Calculated properties

When ZrHfS2Se2 in P-3m1 is calculated with PBE+D3(BJ), the mass density is 5.938 g cm⁻³, the average nearest-neighbor distance ⟨dNN⟩ is 2.611 Å, the length of lattice vector a is 3.664 Å, the c-axis lattice parameter is 11.83 Å and the average Hf-site bond length (6 nearest neighbors) is 2.550 Å.

When CoNiGeSi in Pmm2 (+2.4% biaxial strain in the (010) plane, other dimensions held) is calculated with DFT (PBEsol), the density of states within about 0.2 eV of the Fermi energy is 0.452 states/eV per atom, the average electron speed at the Fermi level is 3.448 10⁵ m/s, the spin polarisation near the Fermi level is -40.20 %, the largest atomic spin magnetic moment is 0.365 μB, the elastic strain energy is 13.71 meV per atom and the average in-plane normal stress (+ tensile, − compressive) is 8.481 GPa.

When In2Al5As7 in I-4m2 is calculated with PET-MAD-S 1.6 (machine-learned potential), the G_Hill is 35.15 GPa, the Hill-averaged Young's modulus is 89.26 GPa, the elastic modulus C11 is 119.0 GPa, the elastic modulus C12 is 26.36 GPa, the elastic modulus C13 is 48.58 GPa and the elastic modulus C33 is 96.72 GPa.

We ran DFT (PBE) on TiSiAs2O in Cm (remark: doubtful: it includes the strain energy of another functional's geometry) and found that its E_f is -0.90 eV per atom.

When an ultrathin sheet of Hf2TiS6 (hafnium titanium sulfide) is calculated with rev-vdW-DF2, the conduction band minimum below the vacuum level is 5.72 eV.

We ran HSE06@PBE on 1T-SnSSe (P3m1-ordered, unlike-pair fraction 50%) and found that its theoretical electronic band gap is 1.60 eV. Measurements on SnSSe (alloy, P-3m1) find a band gap of 1.59 eV (nanostructure, diffuse reflectance).

We ran SevenNet-l3i5+D3(BJ) (machine-learned potential) on high quartz (SiO2) and found that its volume per atom is 13.8 A^3/atom. Experiment gives it a volume of 13.23 Å³/atom (diffraction).

When an ultrathin sheet of SnCdSSe (in-plane strain: -1.6%, biaxial) is calculated with HSE06 hybrid DFT, the theoretical minimum direct energy gap is 0.886 eV.

When scheelite-type AgTcO4 (external pressure of 3 GPa) is calculated with r2SCAN meta-GGA, the hole conductivity effective mass (directional harmonic mean) is 1.923 m0.

We ran r2SCAN meta-GGA on RuCoAl2 intermetallic in P4/mmm and found that its E_f is -0.64 eV per atom.

We ran DFT (PBEsol) on CdHg3Se4 (cadmium mercury selenide) in P-43m (-1% equibiaxial strain in (001)) and found that its volume per atom is 28.7 A^3/atom.

We ran GLLB-SC on cubic BaTiO3 in Pm-3m (+0.5% axial strain in the [110] direction) and found that its electron band mass is 0.77 m0. In the lab, unstrained BaTiO3 (phase not stated) shows an electron mass of 10 m_e (smallest effective mass, slightly oxygen-deficient).

We ran DFT (PBEsol) on Mg2Pb3S4Se in Imm2 (+3% equibiaxial strain in (001)) and found that its longest Pb bond length in the first coordination shell is 3.144 Å and its perpendicular strain ε⊥ along the (001) normal is -1.947 %.

When Co4HfAl3 intermetallic in Im-3m is calculated with PET-OMat-S (machine-learned potential) (remark: without LO-TO splitting), the highest optical phonon frequency at Γ is 346 cm⁻¹.

We ran r2SCAN meta-GGA on SrMnF5 (strontium manganese fluoride) in P2_12_12_1 and found that its net magnetic moment μ is 0.57 Bohr magnetons per atom.

We ran DFT (PBEsol) on MnFe2Co in P3m1 and found that its product of resistivity and electron mean free path in the ab plane is 4.652 10⁻¹⁶ Ω m² and its bulk resistivity × MFP, c direction is 4.604 10⁻¹⁶ Ω m².

When CuGaOSe in R3m is calculated with MACE-MPA-0 (machine-learned potential), the E_f is -0.68 eV per atom.

We ran DFT (PBEsol) on Ru3Rh intermetallic in Pm-3m (+2% equibiaxial strain in (110)) (remark: without LO-TO splitting) and found that its highest optical phonon frequency at Γ is 197 cm⁻¹.

When Nb2WMoSe8 (niobium tungsten molybdenum selenide) in Pmm2 (+1% equibiaxial strain in (010)) is calculated with r2SCAN+D3(BJ), the longest Se bond length in the first coordination shell is 2.613 Å.

We ran PBE+D3(BJ) on WMoSe4 in P-3m1 (-0.5% uniaxial strain along [11-20]) and found that its length of lattice vector a is 3.278 Å, its c-axis lattice parameter is 25.54 Å, its mass density is 8.352 g cm⁻³, its average nearest-neighbor distance ⟨dNN⟩ is 2.529 Å, its minimum distance from W to its nearest neighbors is 2.533 Å and its longest W bond length in the first coordination shell is 2.537 Å.

When calcio-olivine (Ca2SiO4) (-1.5% equibiaxial strain in (001)) is calculated with CHGNet 0.3.0 (machine-learned potential), the elastic strain energy is 2.501 meV per atom and the average in-plane normal stress (+ tensile, − compressive) is -1.943 GPa.

When LaAl2Ge2 (lanthanum aluminum germanide) in P-3m1 (-1.5% equibiaxial strain in (0001)) is calculated with PET-MAD-S 1.6 (machine-learned potential), the elastic strain energy is 3.607 meV per atom and the average in-plane normal stress (+ tensile, − compressive) is -1.793 GPa.

When Sn3GeSi2N8 in Imm2 (+2.25% shear deformation between [001] and [010]) is calculated with DFT (PBEsol), the average nearest-neighbor distance ⟨dNN⟩ is 1.948 Å, the minimum distance from Sn to its nearest neighbors is 2.015 Å and the longest Sn bond length in the first coordination shell is 2.162 Å.

When YCd3 intermetallic in Fm-3m (external pressure of 2 GPa) is calculated with optB88-vdW (remark: without LO-TO splitting), the highest optical phonon frequency at Γ is 155 cm⁻¹.

When AlSb in F-43m is calculated with PET-OMat-S (machine-learned potential), the volume per atom is 30.2 A^3/atom. In the lab, it shows a volume of 28.86 Å³/atom (diffraction).

We ran DFT (PBEsol) on FeNi2Ge (iron nickel germanide) in P4/mmm (+1% equibiaxial strain in (001)) (remark: not the ground state) and found that its perpendicular strain ε⊥ along the (001) normal is -0.952 %.

When Nb2Ti3N5 (niobium titanium nitride) in I4/mmm (+3% axial strain in the [100] direction) is calculated with r2SCAN meta-GGA, the c-axis lattice parameter is 21.48 Å, the mass density is 6.510 g cm⁻³, the average nearest-neighbor distance ⟨dNN⟩ is 2.126 Å, the minimum distance from N to its nearest neighbors is 2.076 Å, the longest N bond length in the first coordination shell is 2.179 Å and the average Poisson strain is -0.812 %.

We ran PET-MAD-S 1.6 (machine-learned potential) on NaMgF3 in Cmcm (started as Cmc21) and found that its volume per atom is 10.9 A^3/atom. In the lab, NaMgF3 (Pnma) shows a volume of 11.18 Å³/atom (150 K, diffraction).

When CSiO4 in P321 is calculated with DFT-LDA, the lowest ω_opt(Γ) (< 0 if imaginary) is -174.0 cm⁻¹.

When LuMg3 intermetallic in Pm-3m is calculated with rev-vdW-DF2, the elastic modulus C44 is 39.03 GPa and the Voigt-Reuss-Hill Poisson ratio ν_VRH is 0.341.

When K3RbO2 (potassium rubidium oxide) in Pn-3m (external pressure of 4 GPa) is calculated with DFT (PBEsol), the theoretical minimum direct energy gap is 1.994 eV.

We ran DFT-LDA on Pb2Mn2Te5 in P-3m1 and found that its net magnetic moment μ is 0.90 Bohr magnetons per atom.